1. PtTe [R-3m, no. 166]: r²SCAN+D4 volume 24 Å³ per atom [measured: volume = 22.65 Å³/atom (diffraction)]
2. LiZn2GeO3N [Pmn2_1, no. 31]: HSE06 volume 12 Å³ per atom
3. MoSiP4 [R3m, no. 160]: r2SCAN volume 17 Å³ per atom
4. Sr2Dy2CuAuTe3Se3 [P21/m]: r²SCAN+rVV10 volume 27 Å³ per atom
5. CsSn2As3 [P-4m2, no. 115]: HSE06 volume 32 Å³ per atom
6. CrIrTeO6 [P4_2nm, no. 102]: HSE06 volume 11 Å³ per atom
7. CuHgZnGaTe4 [I-4]: HSE06 volume 30 Å³ per atom
8. Hg2Ta3Se6 [Pc, no. 7]: r²SCAN+rVV10 volume 24 Å³ per atom
9. Rb6In3As5 [Cmce, no. 64]: r²SCAN+rVV10 volume 34 Å³ per atom
10. La3ThSi8 [P6/mmm]: r2SCAN volume 21 Å³ per atom
11. SrC2O2N2 [R3c, no. 161]: r²SCANh volume 12 Å³ per atom [measured: volume = 12.28 Å³/atom (diffraction)]
12. Re3CO [P-3m1, no. 164]: r2SCAN volume 12 Å³ per atom
13. CsRbMgGeTe4 [C2, no. 5]: r²SCAN+rVV10 volume 40 Å³ per atom
14. Zr2CO [C2/c, no. 15]: r2SCAN volume 13 Å³ per atom
15. Ag2HPO4 [Pmn21]: r2SCAN volume 12 Å³ per atom [measured: Ag2HPO4 (P3112): volume = 12.46 Å³/atom (diffraction)]
16. SiP2O7 [P6_3/m, no. 176]: HSE06 volume 12 Å³ per atom [measured: SiP2O7 (P21/c): volume = 11.01 Å³/atom (diffraction)]
17. HfWTe [P4/nmm, no. 129]: r²SCAN+rVV10 volume 22 Å³ per atom
18. SnBrF [Pnma, no. 62]: r2SCAN volume 26 Å³ per atom
19. Li2Ca6Sc4O11 [R3m, no. 160]: r2SCAN volume 13 Å³ per atom
20. Cu2AuVSe4 [P-42c]: r2SCAN volume 23 Å³ per atom
21. YIn11N12 [Cmc2_1, no. 36]: r²SCAN+rVV10 volume 16 Å³ per atom
22. K4Cd4W3MoTe8Cl12 [R3]: r²SCAN+rVV10 volume 27 Å³ per atom
23. HfSi2O6 [C2, no. 5]: r2SCAN volume 15 Å³ per atom
24. LiCuO2 [P6_3/m, no. 176]: r²SCAN+U volume 15 Å³ per atom